Simulation summary

Compound & Symmetry & Theory & Result & lab value \\
\hline
MgIn4Bi2 & Cmmm, No. 65 & r2SCAN+rVV10 & unscreened plasma energy of free electrons 7.23 eV; least unscreened plasma energy over polarisations 6.86 eV; lowest plasmon 11.14 eV; plasmonic quality −ε1/ε2 at 633 nm 1.1; sunlight absorbed by an opaque piece 21 %; daylight through a 10 nm film 21 % & - \\
KSO2Cl & P21 & r2SCAN & field gradient Vzz (K) 0.99 ×10²¹ V/m²; field gradient's asymmetry (K) 0.93; quadrupole coupling size (K) 1.45 MHz; highest NQR line (K) 0.823 MHz; field gradient Vzz (S) -18.0 ×10²¹ V/m²; field gradient's asymmetry (S) 0.59 & - \\
Mg2OsH6 & Fm-3m & r2SCAN + spin-orbit coupling & valence spin splitting 0.00 meV; valence spin splitting coefficient α 0.00 eV Å; conduction spin splitting 0.00 meV; conduction spin splitting coefficient α 0.00 eV Å & - \\
ZnO & R3m, No. 160 & r2SCAN & energy of formation -1.63 eV per atom & ZnO (zincite, P63mc): formation enthalpy = -83.7 kcal/mol (298 K) \\
xenotime-type LuPO4 & - & HSE06 & theoretical least direct gap 8.03 eV; theoretical band gap with spin-orbit coupling 8.03 eV & optical gap = 8.6 eV (host exciton creation energy), band gap = 8.3 eV \\
Hf2InN & R3m & r2SCAN & absorption of a small sphere in water (400 to 700 nm) 14 μm²/μm³; absorption of a small sphere in water (700 to 1350 nm) 5.0 μm²/μm³ & - \\
Ba2Ca2Mg15 & R-3m, No. 166 & r2SCAN & states at the Fermi level per eV per atom of its element (Ba 5d) 1.18; states at the Fermi level per eV per atom of its element (Ca 3d) 0.65 & - \\
YNi6Sn6 & Immm & r2SCAN & states at Fermi level with spin-orbit coupling 0.38 per eV per atom & - \\